Calculated properties

compound  symmetry  system  expt.  functional  result
α-NbO2  I4_1/a  (100) face  -  r²SCAN+rVV10  surface formation energy 1.26 J m-2
zinc-blende ZnS  F-43m  -  volume 20.51 Å³/atom (diffraction)  r²SCAN  mean atomic volume 19.6 Å³/atom